Calculated properties

Task: estimate the r2SCAN+rVV10 result for BaI$_{2}$ (space group P$\bar{6}$2m).
Answer: E$_{form}$ -2.10 eV/atom
In experiments on BaI2 (Pnma), the formation enthalpy is -605.5 kJ/mol (298.15 K, solution calorimetry).

Q: What does GGA-PBE give for CsAgO (space group I4/mmm)?
A: The E$_{form}$ is -0.78 eV/atom.

Task: estimate the r²SCAN result for BaPa$_{2}$O$_{6}$ (space group Immm).
Answer: E$_{form}$ -3.71 eV/atom

Q: What does r2SCAN+rVV10 give for Rb2RuCl4F2 (space group C2/m)?
A: The E$_{form}$ is -1.92 eV/atom.

Task: estimate the HSE06 result for Na2MnH2O (space group #9).
Answer: E$_{form}$ -0.77 eV/atom

Q: What does r²SCAN give for ScPtP (space group Pnma)?
A: The E$_{form}$ is -1.35 eV/atom.

Task: estimate the r2SCAN+D4 result for (PBr$_{3}$)(P$_{4}$O$_{9}$) (space group R3m).
Answer: E$_{form}$ -1.62 eV/atom

Q: What does r²SCAN give for PdAuHg (space group P4mm)?
A: The E$_{form}$ is -0.12 eV/atom.

Q: What does r²SCAN give for LiMg$_{2}$AlO$_{4}$ (space group Fmmm)?
A: The E$_{form}$ is -2.94 eV/atom.

Task: estimate the r²SCAN result for PmZn$_{6}$ (space group I4/mmm).
Answer: E$_{form}$ -0.24 eV/atom

Task: estimate the r2SCAN+U+rVV10 result for Mn$_{6}$Ge$_{11}$O$_{28}$ (space group P$\bar{1}$).
Answer: E$_{form}$ -1.95 eV/atom

Task: estimate the r²SCAN result for Ba$_{2}$AuBi (space group Cmcm).
Answer: E$_{form}$ -0.91 eV/atom

Q: What does r2SCAN+rVV10 give for BaThBr$_{6}$ (space group C2/m)?
A: The E$_{form}$ is -2.15 eV/atom.

Task: estimate the HSE06+D3 result for LiCuBr$_{2}$ (space group R$\bar{3}$m).
Answer: E$_{form}$ -0.95 eV/atom

Q: What does GGA-PBEsol give for PbHgF6 (space group R-3)?
A: The E$_{form}$ is -1.71 eV/atom.

Q: What does HSE06 give for PdGeF$_{8}$ (space group Imm2)?
A: The E$_{form}$ is -1.79 eV/atom.

Q: What does r2SCAN+U give for CoSnO3 (space group R3c)?
A: The E$_{form}$ is -1.66 eV/atom.

Q: What does r²SCAN give for BaCoN (space group Cmcm)?
A: The E$_{form}$ is -0.52 eV/atom.

Task: estimate the r2SCAN+rVV10 result for LaTh2PS4 (space group Pna21).
Answer: E$_{form}$ -2.23 eV/atom

Task: estimate the r²SCAN result for ScMg$_{2}$Al (space group Fm$\bar{3}$m).
Answer: E$_{form}$ -0.03 eV/atom

Q: What does r2SCAN+D4 give for P$_{3}$O$_{2}$F$_{11}$ (space group P1) (spin polarisation off)?
A: The E$_{form}$ is -2.70 eV/atom.

Q: What does HSEsol give for Cs$_{2}$PbCl$_{4}$ (space group I4/mmm)?
A: The E$_{form}$ is -1.76 eV/atom.

Task: estimate the r²SCAN result for dolomite-type SrMg(CO$_{3}$)$_{2}$.
Answer: E$_{form}$ -2.33 eV/atom

Task: estimate the r²SCAN result for Fe2Co5Ir (space group I4/mmm).
Answer: E$_{form}$ -0.08 eV/atom